* Au2SiO3 in P212121, start: HSE06: G0W0@HSE06 lowest direct QP gap from one-shot GW starting from HSE06 2.82 eV, G0W0 offset of the lowest direct gap above the band gap (HSE06 starting point) 0.49 eV
* HgBeS<sub>2</sub> in I-42d, start: HSE06: G0W0@HSE06 lowest direct QP gap from one-shot GW starting from HSE06 3.15 eV, G0W0 offset of the lowest direct gap above the band gap (HSE06 starting point) 0.00 eV
* zinc-blende CdTe in F-43m, start: HSE06: G0W0@HSE06 lowest direct QP gap from one-shot GW starting from HSE06 1.96 eV, G0W0 offset of the lowest direct gap above the band gap (HSE06 starting point) 0.00 eV [experiment: band gap 1.56 eV (zincblende, 300 K)]
* Ag<sub>2</sub>BeGeS<sub>4</sub> in I-4, start: HSE06: G0W0@HSE06 lowest direct QP gap from one-shot GW starting from HSE06 3.07 eV, G0W0 offset of the lowest direct gap above the band gap (HSE06 starting point) 0.00 eV
* BiP5 in P-1, start: HSE06: G0W0@HSE06 lowest direct QP gap from one-shot GW starting from HSE06 0.35 eV, G0W0 offset of the lowest direct gap above the band gap (HSE06 starting point) 0.00 eV
* CdIn<sub>2</sub>GeN<sub>4</sub> in I-42m, start: HSE06: G0W0@HSE06 lowest direct QP gap from one-shot GW starting from HSE06 1.47 eV, G0W0 offset of the lowest direct gap above the band gap (HSE06 starting point) 0.00 eV
* ordered Hg<sub>0.75</sub>Cd<sub>0.25</sub>Te in P-43m, start: HSE06: G0W0@HSE06 lowest direct QP gap from one-shot GW starting from HSE06 0.57 eV, G0W0 offset of the lowest direct gap above the band gap (HSE06 starting point) 0.00 eV
* β-tin(II) sulfide in Cmcm, start: HSE06: G0W0@HSE06 lowest direct QP gap from one-shot GW starting from HSE06 1.02 eV, G0W0 offset of the lowest direct gap above the band gap (HSE06 starting point) 0.50 eV [experiment: SnS (alpha-SnS, orthorhombic Pnma): smallest direct gap 1.3 eV (single crystal, 300 K, spectroscopic ellipsometry)]